Within HISS, Ti2Pt2S6TeSe (P1) is found to have a calculated electronic band gap of 0.89 eV.
orthorhombic ordered MnAl0.5Ga0.5Ge (Imma) was studied in PBEsol, where its volume equals 14.4 Å3/atom.
orthorhombic ordered Hf2Sb0.75As0.25 (Amm2) was studied in PBEsol, where its N(E) within ~0.4 eV of E_F equals 0.608 states/eV per atom and its enthalpy of mixing ΔH_mix from the I4/mmm end members Hf2As and Hf2Sb equals 19.76 meV atom⁻¹.
A Ga substitutional on Tl in cubic TlAgCs2F6 (Fm-3m) (substitution level 1/4) was studied in r2SCAN, where its lattice parameter a equals 9.081 Å, its average distance from the dopant site to its 6 nearest neighbors equals 1.922 Å and its change in average atomic volume equals -2.415 %.
A sheet of Mn2SnS6 (C2/m) (2 layers) was studied in HISS, where its ionisation energy equals 6.67 eV.
An As substitutional on P in orthorhombic Mg2PN3 (Cmc21) (25% As substitution) was studied in DD-r²SCANH, where its calculated largest energy gap near the Fermi level equals 5.898 eV and its calculated highest occupied to lowest unoccupied eigenvalue gap equals 5.898 eV. Experimentally, undoped Mg2PN3 (Cmc21) has a band gap of 5.3 eV (powder, N K-edge X-ray emission and absorption spectroscopy).
Within PBEsol, rhombohedral WNbTa2C4 (R3m) is found to have an E_form of -0.46 eV atom⁻¹.
Within rVV10, a neutral Cu interstitial in NbTeBr3 (P2/c) (40-atom cell) (remark: doubtful: the moment doesn't fit the electron count, so bands are partly filled on this k-mesh) is found to have a total spin magnetic moment of the cell of 0.750 μB and a largest on-site spin moment of 0.319 μB.
tetragonal Mo6W (I4/mmm) was studied in EAM (force field), where its lowest q = 0 optical phonon frequency ν_opt (minus sign if imaginary) equals 87.17 1/cm.
a (001)-oriented orthorhombic RhIr2 surface (Immm) (12.1 Å thin film) was studied in PBEsol, where its E_vac − E_F equals 5.00 eV.
trigonal Sr2SH2 (P-3m1) was studied in WC, where its bulk modulus B_0 equals 46 GPa.
A neutral missing S atom (site 1 of 4) in monoclinic ordered Cd0.8Hg0.2S0.8Se0.2 (Cm) (30-site supercell) was studied in SG4, where its calculated largest energy gap near the Fermi level equals 0.603 eV and its calculated highest occupied to lowest unoccupied eigenvalue gap equals 0.603 eV.
Within r²SCAN+rVV10, Lu substituting for Zr in MgZrNb2O8 (P2) (1 in 4) is found to have a total spin magnetic moment of the cell of 1 μB and a largest on-site spin moment of 0.088 μB.
A neutral missing Al atom (site 4 of 6) in rhombohedral ordered In0.25Al0.75As0.375Sb0.625 (R3m) (48-site supercell) was studied in r2SCAN, where its calculated largest energy gap near the Fermi level equals 0.390 eV and its calculated highest occupied to lowest unoccupied eigenvalue gap equals 0.000 eV.
Within r2SCAN, neutral O in an interstitial position in orthorhombic ordered Zr1.25Ti0.75N (Pmm2) (36-site supercell) is found to have a largest displacement of a host atom of 0.159 Å.
A Lu substitutional on Sr in trigonal MoSrF6 (P312) (substitution level 1/6) was studied in r2SCAN, where its total spin magnetic moment of the cell equals 13 μB and its largest on-site spin moment equals 1.372 μB.
A neutral Ir-on-Sc antisite in cubic RhIrFeSc (F-43m) (32-site supercell) was studied in r2SCAN, where its average outward breathing displacement of the defect's nearest neighbours equals 0.015 Å and its largest displacement of a host atom equals 0.094 Å.
tetragonal PtTiBa (P4/nmm) was studied in PET-MAD-S 1.6 (machine-learned potential), where its elastic constant C44 equals 20.53 GPa, its isotropic Poisson ratio (VRH) equals 0.292, its polycrystalline longitudinal elastic wave velocity v_l equals 2.880 km s⁻¹, its isotropic aggregate V_S equals 1.561 km s⁻¹ and its Debye temperature from elastic constants equals 173.6 K.
Within r2SCAN, LaPd4Sn2 (I4/mcm) is found to have an E_form of -0.75 eV atom⁻¹.
Within HSE06, neutral Li in an interstitial position in monoclinic Pb2SrO2Cl2 (C2/m) (28 atoms per supercell, pure elements as reference) (remark: doubtful: it includes the strain energy of another functional's geometry) is found to have an E_form of -0.02 eV.
Within HSE12, a (010)-oriented orthorhombic AgFrS surface (Cmcm) (13.7 Å thin film) is found to have a calculated electronic band gap of 2.50 eV.
A Sc substitutional on Ag in rhombohedral InAgSe2 (R-3m) (14.3% Sc substitution) was studied in r2SCAN, where its N(E) within ~0.4 eV of E_F equals 0.154 states/eV per atom.
A neutral Ag-on-Ce antisite in tetragonal AgCeAs2 (P4/nmm) (32-site supercell) was studied in PBEsol, where its electron spin polarization in an energy window around E_F equals 4.60 %, its total spin magnetic moment of the cell equals 0.324 μB and its largest on-site spin moment equals 0.089 μB.
Within HISS, a Fe substitutional on Co (site 4 of 4) in trigonal CuCo (P3m1) (6.25% Fe substitution) (remark: doubtful: the run may have ended in a false, metastable or unconverged electronic or spin state) is found to have a N(E) within ~0.4 eV of E_F of 0.230 states/eV per atom, an electron spin polarization in an energy window around E_F of -3.52 %, a total spin magnetic moment of the cell of 30.62 μB and a largest on-site spin moment of 3.372 μB.
Within HSE06, a (100)-oriented anti-K2NiF4-type K4OBr2 surface (10.2 Å thin film) is found to have an average distance from each atom to its closest neighbor of 2.781 Å, a slab thickness between the outermost nuclei of 8.024 Å and a shortest interatomic distance of 2.510 Å.
Within HISS, orthorhombic Y3AsS2 (Immm) is found to have a N(E) within ~0.4 eV of E_F of 0.314 states/eV per atom.
Within r²SCAN+SOC, a (010)-oriented orthorhombic Mo4TaTi surface (Cmmm) (19.1 Å thin film) is found to have an E_vac − E_F of 3.91 eV.
The (11-20) surface of MgCd3STe3 (P3m1) (11.1 Å film) was studied in mBEEF, where its calculated electronic band gap equals 2.01 eV.
A freestanding sheet of monoclinic Zn2CdSe3 (P21/m) (2L) was studied in optPBE-vdW, where its electron affinity (EA) equals 4.40 eV.
A Pb substitutional on Ga in monoclinic Al2GaSb3 (P2) (substitution level 1/4) was studied in N12 (remark: doubtful: it includes the strain energy of another functional's geometry), where its energy of substitution equals 1.18 eV.
The (110) surface of CsRb4Br5 (I4/mmm) (6.9 Å film) was studied in HSE06, where its ionisation energy equals 6.48 eV.
Within PBEsol+SOC, a (10-10)-oriented hexagonal Fe3Zr2Si surface (P63/mmc) (4.3 Å thin film) is found to have an E_vac − E_F of 3.68 eV.